First-principles data

Calculations on NiMnF4 in P2, monoclinic with r²SCAN+U yield an energy of formation of -2.56 eV/atom.
Calculations on Sr4Mn2O7 in C2/m, monoclinic with r²SCAN+U yield a largest atomic moment of 3.12 μB, a magnetisation of 0.00 T and a lead of parallel spins over the best other order of -135 meV per magnetic atom.
Calculations on PH2Cl in Cmc21, orthorhombic with r²SCAN+D4 yield a calculated band gap of 4.18 eV.
Calculations on NaScF4 in C2/c with r2SCAN yield a density of 3.10 g/cm³, an energy above competing phases of 37 meV/atom and a cohesive energy of 5.27 eV/atom.
In the lab, BiCu3O2(SeO3)2Cl (Pmmn) shows a volume of 14.73 Å³/atom (diffraction). Calculations on francisite (BiCu3O2(SeO3)2Cl) with r²SCAN+rVV10 yield a volume of 14.5 Å³/atom.
Calculations on CaOsSb in Pnma, orthorhombic with r2SCAN yield a bulk modulus of 109 GPa.
Calculations on K3(H2SO4)(HSO4)3 in P1 with r2SCAN yield a density of 2.22 g/cm³ and a cohesive energy of 4.08 eV/atom.
Calculations on Mn2(BO3)(CO3) in P-1, triclinic with r2SCAN yield a density of 3.95 g/cm³ and a cohesive energy of 5.76 eV/atom.